formula; symmetry; system; theory; remark; result; experiment
Au3Ni4; C2/m, #12; at the lattice parameters of Rh3Ni4; DFT-r2SCAN; -; "density of states within about 0.2 eV of the Fermi energy 1.130 states/eV per atom; spin polarization near E_F -71.19 %; max. atomic spin moment m_s 0.560 μ_B"; -
Rb2HgSe2; C2/m; -; r²SCAN0; -; computed energy band gap 3.25 eV; -
In3S4; Cmmm, #65; -; BEEF-vdW; -; V/N 23.8 Å3/atom; In3S4 (Fd-3m): volume = 22.02 Å³/atom (diffraction)
ordered HfSSe0.5Te0.5; Cm, #8; -; DFT-r2SCAN; doubtful: it includes the strain energy of another functional's geometry; formation energy from the elements -1.55 eV/atom; -